Simulation summary

When a (100)-oriented half-Heusler YNiBi surface (without spin polarization) is calculated with r2SCAN, the work function is 3.41 eV.

When L10 PdHg is calculated with r2SCAN, the cell volume per atom is 17.5 Å³ per atom. In the lab, it shows a volume of 16.95 Å³/atom (diffraction).